monoclinic BaLaCuS3 (P21/m) / r²SCAN / static permittivity 13.5
monoclinic In3Te4Cl (Cm) / r2SCAN+rVV10 / static permittivity 11.6
monoclinic Sr2ScTaO6 (P21/c) / r²SCAN / static permittivity 33.0
Rb2Te9 (C2) / r2SCAN+rVV10 / static permittivity 30.3
K4Ba2Bi2O (I4/mmm) / r2SCAN+rVV10 / static permittivity 44.7
rhombohedral KPb3SbTe5 (R3m) / r2SCAN+rVV10 / static permittivity 78.0
monoclinic Na2ZnTiO4 (P2/c) / r²SCAN / static permittivity 35.4
PdGe2Se2S2 (P2/m) / r2SCAN+rVV10 / static permittivity 9.9
trigonal Cs2GeF6 (P-3m1) / r²SCAN / static permittivity 6.1
trigonal CaTa2O6 (P-3) / r²SCAN / static permittivity 18.9 [experimental value: CaTa2O6 (phase not stated): static permittivity 21.2 (ceramic, sintered at 1600 C)]
monoclinic Pb2(BO3)F (Cm) / HSE / static permittivity 20.1
tetragonal LiCuF4 (I4/mcm) / r2SCAN+rVV10 / static permittivity 11.7
CaGe2O5 (Pbam) / r²SCAN / static permittivity 10.1 [experimental value: CaGe2O5 (phase not stated): static permittivity 10.9 (ceramic, at 10 GHz)]
AsO2 (Pnma) / HSE / static permittivity 8.5
NbOF3 (Cm) / r2SCAN+rVV10 / static permittivity 15.7
rhombohedral BiAsSe3 (R3m) / r2SCAN+rVV10 / static permittivity 401.2
hexagonal SrHfN2 (P63/mmc) / r2SCAN+rVV10 / static permittivity 61.0
AlF3 (Fd-3m) / r2SCAN+rVV10 / static permittivity 3.5 [experimental value: AlF3 (R-3c): static permittivity 6]
tetragonal LiBF4 (I41/amd) / r²SCAN / static permittivity 17.8
triclinic Ti2O3(CNO)2 (P-1) / r2SCAN+D4 / static permittivity 23.1
Li3AlGeO5 (C2/c) / r²SCAN / static permittivity 22.7
cubic KZnF3 / r2SCAN+rVV10 / static permittivity 8.0 [experimental value: static permittivity 8.6 (single crystal, infrared reflectivity at room temperature)]
monoclinic Na2CO3 (C2) / r²SCAN / static permittivity 6.5 [experimental value: Na2CO3 (C2/m): static permittivity 8.4 (298 K, at 60 MHz)]
triclinic Tl3AsTe3 (P1) / r2SCAN+rVV10 / static permittivity 30.1
orthorhombic Na2Al2Si3O10·2H2O (Fdd2) / r²SCAN / static permittivity 4.7 [experimental value: static permittivity 5.5 (natrolite)]
monoclinic La2O2(SO4) (C2/c) / r²SCAN / static permittivity 14.6
K2Te3 (Pnma) / r²SCAN / static permittivity 13.1
rhombohedral RbScTe2 (R-3m) / r²SCAN / static permittivity 13.8
monoclinic KNbB2O6 (Cc) / r2SCAN+rVV10 / static permittivity 11.4
defect chalcopyrite CdAl2Te4 / r2SCAN+rVV10 / static permittivity 9.6
K4HfTe3Cl2 (C2/m) / r2SCAN+rVV10 / static permittivity 10.6
triclinic Sc16O21 (P-1) / r²SCAN / static permittivity 20.0